Simulation summary

Q: What does r2SCAN give for hexagonal Pt3Mg2Sc3 (space group P63/mcm)?
A: The shear modulus μ is 33 GPa and the E is 89 GPa.

Q: What does r²SCAN+rVV10 give for tetragonal Al3Ir4KGe (space group P4/nmm)?
A: The volume is 16.8 Å³/atom.

Task: estimate the r2SCAN result for CaAl2Si2-type Mg2BaAs2.
Answer: volume 27.0 Å³/atom

Task: estimate the r2SCAN result for K2Cr3S6 (space group C2/m).
Answer: elongation of the equilibrium crystal shape 1.01, particle flatness (Wulff model) 1.05, percentage of total facet area from the dominant form in the equilibrium morphology 32 %, area-averaged γ of the equilibrium crystal shape (ECS) 0.40 J m-2, ΔE_f (5 nm particle) -1.090 eV/atom and sphericity of the Wulff shape 0.92

Q: What does r2SCAN give for trigonal Cu2Ti2Sc2C3 (space group P-3m1)?
A: The bulk modulus is 140 GPa.

Q: What does the study of doping limits (r²SCAN+rVV10, against HSE06's band edges) give for tetragonal AlGa2InAs4 (space group I-42m)?
A: The p-type Fermi-level pinning energy above the valence-band maximum is -0.51 eV and the n-type doping limit (E_CBM − E_F) is -0.44 eV.

Task: estimate the r2SCAN result for orthorhombic OsAsP (space group Pmn21) (elements: metals).
Answer: lowest energy change on exchanging the positions of two dissimilar atoms 6.13 eV

Q: What does r2SCAN give for the rhombohedral Au2Ni3Ca3 (10-17) surface (space group R-3m) (spin-unpolarized)?
A: The surface energy is 0.93 J m-2.

Q: What does r2SCAN give for the (010) surface of RbMo2O6 (space group Cmmm)?
A: The surface energy is 0.26 J m-2.

Q: What does r2SCAN give for K2MgO2 (space group Ibam)?
A: The bulk modulus is 50 GPa.

Task: estimate the r²SCAN+rVV10 result for trigonal InGeSe3 (space group P-31m).
Answer: shear modulus μ 18 GPa and E 45 GPa

Task: estimate the r2SCAN result for hexagonal Sc3O (space group P63/mcm).
Answer: volume 18.3 Å³/atom

Q: What does r2SCAN give for tetragonal Ba4Sb2O (space group P4/nmm)?
A: The calculated electronic band gap is 0.91 eV.

Q: What does r2SCAN give for tetragonal MoTaC (space group P4/nmm)?
A: The magnetic moment per atom is 0.00 μB/atom.

Q: What does r2SCAN give for hexagonal Al5Nb12SiC6 (space group P-62m)?
A: The crystal density is 6.48 g/cm³, the cohesive energy per atom is 6.65 eV/atom and the electronic density of states at the Fermi level N(E_F) is 0.367 per eV per atom.

Q: What does r²SCAN+U give for monoclinic FeMg4O5 (space group Cm)?
A: The crystal density is 4.08 g/cm³ and the ΔE vs. competing phases is 11 meV atom⁻¹.

Q: What does r2SCAN give for rhombohedral TiZr3C2N2 (space group R-3m)?
A: The E_form is -1.47 eV/atom.

Q: What does r2SCAN give for Hf5Si3N (space group P63/mcm)?
A: The E_form is -1.10 eV/atom.

Q: What does r2SCAN give for triclinic Ba2B2O5 (space group P-1)?
A: The crystal density is 4.40 g/cm³, the ΔE vs. competing phases is 9 meV atom⁻¹ and the cohesive energy per atom is 6.38 eV/atom.

Task: estimate the r2SCAN result for tetragonal Pt17Mg32 (space group P-4m2).
Answer: magnetic moment per atom 0.00 μB/atom

Q: What does r²SCAN+rVV10 give for monoclinic IrRh2S4 (space group C2/m)?
A: The ΔE vs. competing phases is 10 meV atom⁻¹, the cohesive energy per atom is 5.09 eV/atom and the electronic density of states at the Fermi level N(E_F) is 0.21 per eV per atom.

Task: estimate the r2SCAN result for alpha-LiSiON.
Answer: shear modulus μ 90 GPa and E 213 GPa

Q: What does r²SCAN+U+rVV10 give for triclinic Cr5Li4F30 (space group P-1)?
A: The E_form is -2.46 eV/atom.

Q: What does r2SCAN give for the rhombohedral Hf3Li2N4 (0001) surface (space group R-3m)?
A: The work function is 2.80 eV.

Task: estimate the r2SCAN result for the orthorhombic RhMg2B6 (311) surface (space group Pbam).
Answer: surface energy 2.07 J m-2

Task: estimate the r²SCAN+U result for the orthorhombic CdIr5NiMgB2 (100) surface (space group Cmmm) (spin-unpolarized).
Answer: surface energy 1.92 J m-2

Task: estimate the r²SCAN+rVV10 result for trigonal Sc7PbB12Bi (space group P3m1).
Answer: E_form -0.80 eV/atom

Task: estimate the PBEsol result for cubic Ba4NaB3N6 (space group Im-3m).
Answer: calculated E_g^dir 2.52 eV

Q: What does HSE06 give for cubic ZnPt (space group F-43m)?
A: The calculated electronic band gap is 0.00 eV.

Task: estimate the HSE06, as a correction to r²SCAN+rVV10 result for the (010) surface of Bi2O(SeO3)(SeO4) (space group P-1) (remark: about 0.7 eV less on a face of like energy).
Answer: HSE06 ionisation potential (IP) 8.27 eV and electron affinity χ of the lowest-energy surface calculated with HSE06 3.83 eV

Task: estimate the r²SCAN+rVV10 result for Li2CaPr2B3ON3Te4 (space group C2) (remark: 4f moments left out).
Answer: magnetic moment per atom 0.00 μB/atom

Experiment gives NbTe2 (C2/m) a volume of 26.20 Å³/atom (diffraction).
Q: What does r²SCAN+D4 give for rhombohedral NbTe2 (space group R-3c)?
A: The volume is 28.9 Å³/atom.